r2SCAN gives P2Te2O9 (Cc) a mean atomic volume of 13.2 Å³ per atom. In the lab, it shows a volume of 13.21 Å³/atom (298 K, diffraction).